Computed values

- TiZnGa$_2$ (space group P4/mmm): HSE03 V/N 15 Å³ per atom
- TiTa$_2$WS$_8$ (space group P2/m): rVV10 (remark: without LO-TO splitting) highest optical phonon frequency at Γ 385 cm^-1
- Na$_2$InNiF$_8$ (space group P2/m), with the lattice vectors of Ag$_2$InNiF$_8$: DFT (LDA) maximum local spin moment 0.777 Bohr magnetons
- LiMnBi (space group P4/nmm): DFT-PBEsol (remark: not the ground state) theoretical band gap E$_g$ 0.0 eV
- LaHfNO$_2$ (space group Pmma), 2.5 GPa: DFT-r2SCAN V/N 14 Å³ per atom
- InAl$_2$As$_3$ (space group Cc): DFT-PBEsol electron band mass 0.07 m_0
- LiCuS (space group Pnma): DFT-PBEsol ρ 3.605 g/cm3, mean nearest-neighbour distance 2.296 Å, length of lattice vector a 7.416 Å, unit-cell parameter b 3.892 Å, lattice constant c 6.545 Å, average of the 2 shortest interatomic distances from the Li site 2.491 Å
- AlGa$_3$O$_6$ (space group R3), (0001) plane strained biaxially by +3%, remaining dimensions unchanged: DFT-PBEsol hole effective mass (harmonic mean over directions) 1.613 m_0, strain-induced change in total energy 27.48 meV per atom, average in-plane normal stress (+ tensile, − compressive) 15.04 GPa
- Si$_5$C (space group Fmmm): optB88-vdW D(E) averaged from about 0.4 eV below to about 0.4 eV above E$_F$ 0.135 states/eV per atom
- CaBi$_2$NbO$_6$ (space group R3): SevenNet-l3i5 (machine-learned potential) elastic constant C$_{44}$ 25.05 GPa, Poisson's ratio (Hill) 0.330, v$_L$ (polycrystal) 3.498 km s⁻¹, shear sound speed (polycrystalline) 1.761 km s⁻¹, Θ$_D$ (elastic) 238.0 K
- Ir$_3$RhCo$_6$ (space group P3m1): DFT-PBEsol length of lattice vector a 2.617 Å, lattice constant c 20.37 Å, ρ 14.20 g/cm3, mean nearest-neighbour distance 2.490 Å
- Sc$_9$In$_2$GaN$_3$ (space group P$\bar{3}$m1): PET-OMat-S (machine-learned potential) minimum optical phonon frequency ω$_{min}$ at the Γ point (imaginary modes negative) 111.2 cm^-1
- CdZn$_3$O$_4$ (space group P$\bar{4}$m2): DFT-r2SCAN median optical transition energy E$_{med}$ 5.233 eV
- ScSiTe$_3$ (space group R$\bar{3}$): HSE06+D3 V/N 31 Å³ per atom
- Ni3P2 (space group P4/mbm), at 6 GPa: DFT-PBEsol D(E) averaged from about 0.2 eV below to about 0.2 eV above E$_F$ 0.251 states/eV per atom
- Ni3Zn (space group I4/mmm): DFT-PBEsol length of lattice vector a 3.538 Å, lattice constant c 13.94 Å, ρ 9.195 g/cm3, mean nearest-neighbour distance 2.478 Å
- C$_8$H$_{18}$N$_2$Te$_4$ (space group C2/m), -1.5% isotropic strain within the (100) plane: HSE06+D3(BJ) electron band mass 1.25 m_0
- Sr$_6$SiGeO$_2$ (space group P4/mmm): DFT-HSE06 bulk modulus B 51 GPa
- Pb$_4$HgS$_3$Se$_2$ (space group I4mm): PET-OMat-S (machine-learned potential) V/N 27 Å³ per atom
- MnFe$_2$Co$_3$ (space group C2/m): PBEsol+DMFT largest long-lived d-shell local moment in the paramagnetic state 2.750 Bohr magnetons, largest equal-time local magnetic moment of any d shell 3.150 Bohr magnetons
- Ga$_5$N$_4$P (space group R3m): PET-MAD-S 1.6 (machine-learned potential) modulus of rigidity (Hill average) 79.89 GPa, aggregate Young's modulus Y (VRH) 204.2 GPa, elastic constant C$_{11}$ 265.3 GPa, elastic constant C$_{12}$ 97.09 GPa, elastic constant C$_{13}$ 81.59 GPa, elastic constant C$_{33}$ 331.5 GPa
- KTlInF$_7$ (space group Imma), Imm2-type order, 0% pairs of dissimilar atoms: DFT-HSE06 energy relative to the ordered Amm2 structure -2.155 meV per atom
- LaScO$_3$ (space group P3m1): DFT-PBEsol electron band mass 1.01 m_0
- wurtzite HgTe (space group P63mc): DFT-PBEsol bulk modulus B 42 GPa; vs measured: HgTe (F-43m): bulk modulus = 42.3 GPa
- SnGeSi$_4$N$_8$ (space group I$\bar{4}$): BEEF-vdW (remark: without LO-TO splitting) highest optical phonon frequency at Γ 934 cm^-1
- CsGeBiBr6 (space group P312): DFT-PBEsol bulk modulus B 11 GPa
- Ti$_2$Ni$_3$Rh$_3$ (space group R$\bar{3}$m): PET-OMat-S (machine-learned potential) elastic constant C$_{44}$ 97.10 GPa, Poisson's ratio (Hill) 0.281, v$_L$ (polycrystal) 6.223 km s⁻¹, shear sound speed (polycrystalline) 3.433 km s⁻¹, Θ$_D$ (elastic) 483.3 K
- Pb$_2$CdBeS$_4$ (space group P3m1), with the lattice vectors of Pb$_2$CdBeSe$_4$: MVS theoretical band gap E$_g$ 1.2 eV
- ScIn3S6 (space group R-3), -1% biaxial strain in the (10-10) plane: DFT-r2SCAN (remark: doubtful) hole effective mass (harmonic mean over directions) 0.925 m_0
- LaY$_2$Co$_4$Ga$_2$ (space group C2/m), under uniaxial strain of +2.25% in the [001] direction: PET-OMat-S (machine-learned potential) V/N 18 Å³ per atom
- Mn$_4$C$_2$PSe (space group P$\bar{6}$m2): DFT-HSE06 (remark: doubtful) ΔE$_f$ 0.1 eV per atom
- MnP-type NiSi (space group Pnma): DFT-r2SCAN D(E) averaged from about 0.2 eV below to about 0.2 eV above E$_F$ 0.264 states/eV per atom